{"compound": "AgHg2TlS4", "space_group": "I-42m", "method": "r2SCAN-L", "calculated energy gap between occupied and unoccupied states [eV]": 0.000}
{"compound": "BaSF", "space_group": "C2/m", "method": "HSE06", "atomic volume [Å³ per atom]": 22.9, "measured": "volume 22.68 Å³/atom (293 K, diffraction)"}
{"compound": "Ca4In2O", "space_group": "I4_1/amd", "system": "Sr(Ca) defect (13-fold site), site fraction 1/16", "method": "PBEsol", "near-Fermi-level density of states (DOS, window half-width ≈ 0.4 eV) [states/eV per atom]": 0.332}
{"compound": "TiIrAu (100)", "space_group": "C2/m", "system": "slab thickness = 13.1 Å", "method": "optB88-vdW", "WF [eV]": 4.67}
{"compound": "Hf2STe3", "space_group": "C2/m", "system": "neutral V(Hf) defect (8-fold site), 36-atom host supercell, chemical potentials taken from the elemental phases", "method": "r2SCAN+D3(BJ)", "formation energy E_f [eV]": 5.32}
{"compound": "Cu2CdGeS2Se2", "space_group": "C2", "system": "Zn substituting for Cd, 1 in 4", "method": "r²SCAN", "cell length a [angstrom]": 12.11, "unit-cell edge length b [angstrom]": 5.574, "cell parameter along the c axis [angstrom]": 5.587, "average nearest-neighbor distance at the 4-coordinate dopant site [angstrom]": 2.453, "relative change in volume per atom [%]": -1.489}
{"compound": "Ca2SnBiO6", "space_group": "R3", "system": "neutral Bi-on-Ca antisite (site 2 of 2), 30-atom cell, from the pure elements", "method": "mBEEF", "remark": "doubtful: it includes the strain energy of another functional's geometry", "formation energy E_f [eV]": 4.11}
{"compound": "Zr3NbC2N2", "space_group": "P-6m2", "system": "W(Nb) defect, site fraction 1/4", "method": "PET-OMAD-S (machine-learned potential)", "substitutional energy [eV]": 0.73}
{"compound": "K2PdF6", "space_group": "P-3m1", "system": "Ag(Pd) defect, site fraction 1/6", "method": "r2SCAN+rVV10", "total magnetization of the cell [Bohr magnetons]": 1, "maximum atom-resolved spin moment [Bohr magnetons]": 0.466}
{"compound": "YSc2Al3N6", "space_group": "P2/m", "method": "HSE06", "calculated energy gap [eV]": 1.86}
{"compound": "AgSeSTaO7", "space_group": "Ama2", "method": "HSE06+D3", "mixing energy relative to AgSe2TaO7 and AgS2TaO7 in the Cmcm structure [meV/atom]": 2.251}
{"compound": "Ba4Sr2O5N", "space_group": "C2/c", "system": "far configuration", "method": "r²SCAN", "remark": "doubtful", "calculated max. energy gap near EF [eV]": 1.391}
{"compound": "Cu5In (100)", "space_group": "Cmmm", "system": "slab thickness = 7.6 Å", "method": "EV93", "WF [eV]": 3.80}
{"compound": "Al3BP3As", "space_group": "Pmm2", "method": "r²SCAN", "atomic volume [Å³ per atom]": 18.7}
{"compound": "Sn2InSbTe5", "space_group": "P21", "system": "sheet, 2 layers", "method": "HSE06", "calculated energy gap [eV]": 1.21}
{"compound": "Sr3Ni", "space_group": "P6_322", "method": "r²SCAN", "Voigt–Reuss–Hill shear modulus [GPa]": 11.31, "isotropic Young's modulus in the Voigt–Reuss–Hill (VRH) scheme [GPa]": 28.17, "stiffness matrix element C11 [GPa]": 32.70, "stiffness matrix element C12 [GPa]": 11.07, "stiffness matrix element C13 [GPa]": 9.98, "stiffness matrix element C33 [GPa]": 38.72}